Simulation summary

[PW91] Fe2CoNi (P4/mmm), +1% biaxial strain in the (001) plane (remark: doubtful): volume per atom = 11 Å^3/atom
[HSE06] orthorhombic Zr₂Sn₃O₁₀ (Cmmm): calculated minimum direct band gap = 3.897 eV
[SevenNet-l3i5 (machine-learned potential)] β-FeB (Pnma), +2.4% biaxial strain in the (001) plane, other dimensions held: ΔE vs. the undeformed cell = 15.58 meV atom⁻¹, mean biaxial stress (tension positive) = 12.34 GPa
[PBE] MgCd2Zn2O5 (C2/m): volume per atom = 12 Å^3/atom
[PET-OMAD-S (machine-learned potential)] NiAs-type MoN (P63/mmc), +1% biaxial strain in the (0001) plane: volume per atom = 10 Å^3/atom [measured: unstrained MoN (P63mc): volume 10.01 Å³/atom (diffraction)]
[LDA] MoS₂, 2D sheet: average in-plane Young's modulus Y2D = 140.4 N/m
[LDA+U] orthorhombic Ba₂TiPbO₆ (Amm2), (001) biaxial strain, ε = +3% (remark: doubtful): directionally averaged hole effective mass (harmonic mean) = 0.818 m_e
[PBEsol] monoclinic Sn₂GeSiO₈ (C2), (001) biaxial strain, ε = -1% (remark: doubtful): directionally averaged hole effective mass (harmonic mean) = 6.088 m_e
[GW (G0W0@PBE)] CdMgSSe (Pmm2): calculated VBM–CBM gap = 2.6 eV
[HSE06@PBE] hexagonal ordered In₀.₅Ga₀.₅Se (P6₃mc), (0001) biaxial strain, ε = -1%: calculated minimum direct band gap = 1.314 eV
[LDA] trigonal ReWS₃Se (P3m1): calculated VBM–CBM gap = 0.0 eV
[r2SCAN] tetragonal Li₂VNbO₆ (P4/m): directionally averaged hole effective mass (harmonic mean) = 1.786 m_e
[PBE] monoclinic Pd₃NiGe₂Si₂ (Pm): volume per atom = 15 Å^3/atom
[PBE] WMoTe4, sheet: EA = 3.7 eV
[PET-MAD-S 1.6 (machine-learned potential)] hexagonal LaIr₃Ge₂ (P6/mmm): lowest q = 0 optical phonon frequency ν_opt (minus sign if imaginary) = 45.67 cm⁻¹
[PBEsol] VN (P63/mmc): density of states within about 0.2 eV of the Fermi energy = 0.394 states/eV per atom, mean Fermi velocity ⟨vF⟩ = 2.752 10⁵ m/s, E − E(WC-type) = 109.2 meV atom⁻¹
[PBEsol] orthorhombic PtIrGeSi (Pmn2₁), uniaxial ε_[010] = +2%, ε⊥ = 0: ⟨dNN⟩ = 2.445 Å, shortest Pt–neighbor distance in the first coordination shell = 2.466 Å, maximum first-shell bond length around platinum = 3.015 Å
[MACE-MPA-0 (machine-learned potential)] trigonal Ba₃SrNb₂O₉ (P3̄m1): volume per atom = 16 Å^3/atom [measured: Ba3SrNb2O9 (P63/mmc): volume 16.33 Å³/atom (diffraction)]
[PBE] dolomite-type MgCdC₂O₆ (R3̄), (0001) biaxial strain, ε = -1.5%: lattice strain Δd/d0 of the (0001) planes = 1.704 %
[PBEsol] orthorhombic CoNiSn₈ (C222): volume per atom = 22 Å^3/atom
[PBEsol] α-LiBO₂: volume per atom = 9 Å^3/atom [measured: volume 9.26 Å³/atom (diffraction)]
[PBEsol] L21 TiCo₂Mn: volume per atom = 12 Å^3/atom
[PBE+U] monoclinic Na₂Li₄V₂O₇ (C2): magnetization M = 0.0 μ_B/atom
[PBE+D3(BJ)] trigonal Au₂AgIn₂ (P3m1), 4 GPa: volume per atom = 19 Å^3/atom
[MEAM (force field)] B2 AlPd (Pm3̄m), under uniaxial strain of +0.8% in the [110] direction: volume per atom = 13 Å^3/atom
[PBE+D3(BJ)] trigonal BiTaO₂Se₂ (P3m1): volume per atom = 19 Å^3/atom
[PBE+U] tetragonal BaTm₂MnO₅ (I4/mcm): lattice parameter a = 6.520 Å, c lattice constant = 11.71 Å
[PBE] tetragonal HfZrNb₂O₈ (P4̄m2), (001) plane strained biaxially by +3%, remaining dimensions unchanged (remark: doubtful): density of states within about 0.4 eV of the Fermi energy = 0.503 states/eV per atom
[MACE-MPA-0+D3(BJ) (machine-learned potential)] cubic YPtBi (F4̄3m), under uniaxial strain of -0.8% in the [001] direction: lowest q = 0 optical phonon frequency ν_opt (minus sign if imaginary) = 120.7 cm⁻¹
[PBEsol] monoclinic GaAl₃Sb₂As₂ (Pm): volume per atom = 26 Å^3/atom
[LAK] trigonal HgZn₇S₆Te₂ (P3m1): calculated VBM–CBM gap = 0.7 eV
[PBEsol] monoclinic CoNi₃Ge₂Si₂ (Pm), under uniaxial strain of +3% in the [010] direction: lattice parameter a = 5.164 Å, cell parameter along the b axis = 3.376 Å, c lattice constant = 5.684 Å, volumetric mass density = 7.313 g/cm³, ⟨dNN⟩ = 2.286 Å, shortest Co–neighbor distance in the first coordination shell = 2.280 Å